{"formula": "ZrCuSiAs-type LaZnAsO", "observed": "band gap = 1.5 eV (tetragonal ZrCuSiAs-type, quoted from earlier work)", "xc": "DD-r2SCANH with spin-orbit coupling", "calculated electronic band gap [eV]": 1.4}
{"formula": "Li2BaHfGe2O8", "sg": "P-3", "xc": "HSE06 hybrid DFT", "calculated electronic band gap [eV]": 5.7}
{"formula": "Na2BaPb", "sg": "Fm-3m", "xc": "HSE06 hybrid DFT", "calculated electronic band gap [eV]": 0.0}
{"formula": "BeV2O6", "sg": "P-1", "xc": "HSE06 hybrid DFT", "calculated electronic band gap [eV]": 4.2}
{"formula": "alpha-titanium monoxide", "xc": "DFT (PBE)", "calculated electronic band gap [eV]": 0.0}
{"formula": "HgRh2O4", "sg": "Fd-3m", "xc": "r2SCAN meta-GGA", "calculated electronic band gap [eV]": 0.9}
{"formula": "Mg3Cd4TeS6", "sg": "R3", "xc": "HSE06 hybrid DFT", "calculated electronic band gap [eV]": 2.7}
{"formula": "Rb2AgRhBr6", "sg": "P-3m1", "xc": "HSE06 hybrid DFT", "calculated electronic band gap [eV]": 2.2}
{"formula": "BaCu6As2", "sg": "P4/mmm", "xc": "r2SCAN meta-GGA", "calculated electronic band gap [eV]": 0.0}
{"formula": "Cr2Co4GeSi", "sg": "P4/mmm", "xc": "DFT (PBE)", "calculated electronic band gap [eV]": 0.0}
{"formula": "Ba3ThPo2O9", "sg": "P-3m1", "xc": "HSE06 hybrid DFT", "calculated electronic band gap [eV]": 2.1}
{"formula": "Ca2ZnH6", "sg": "Fm-3m", "xc": "HSE06 hybrid DFT", "calculated electronic band gap [eV]": 1.6}
{"formula": "mercurous oxide", "sg": "P2/c", "xc": "HSE06 hybrid DFT", "calculated electronic band gap [eV]": 0.0}
{"formula": "Hf2Pt2Au", "sg": "P4/mbm", "xc": "DFT (PBE)", "calculated electronic band gap [eV]": 0.0}
{"formula": "CaI2", "sg": "P-3m1", "observed": "band gap = 6.0 eV", "xc": "HSE06 hybrid DFT", "calculated electronic band gap [eV]": 4.5}
{"formula": "BH3", "sg": "P21/c", "case": "no spin", "xc": "DFT (PBE)", "calculated electronic band gap [eV]": 5.4}
{"formula": "FeTcF6", "sg": "R-3", "xc": "r2SCAN meta-GGA", "calculated electronic band gap [eV]": 0.4}
{"formula": "Ca2HgTeO6", "sg": "P2_1", "case": "spin polarisation off", "xc": "r2SCAN meta-GGA", "calculated electronic band gap [eV]": 2.1}
{"formula": "NaPS2", "sg": "Cm", "xc": "HSE06 hybrid DFT", "calculated electronic band gap [eV]": 1.3}
{"formula": "cesium hexafluorobismuthate", "sg": "R-3", "xc": "PBE0", "calculated electronic band gap [eV]": 6.7}
{"formula": "MgRhH", "sg": "P4/mmm", "xc": "r2SCAN meta-GGA", "calculated electronic band gap [eV]": 0.0}
{"formula": "strontium aluminum fluoride", "sg": "C2/c", "xc": "HSE06 hybrid DFT", "calculated electronic band gap [eV]": 9.3}
{"formula": "Hg2SnS4", "sg": "I-4", "xc": "r2SCAN+rVV10", "calculated electronic band gap [eV]": 1.1}
{"formula": "Cs3Mo5S10F3", "sg": "P-1", "xc": "r2SCAN+rVV10", "calculated electronic band gap [eV]": 1.2}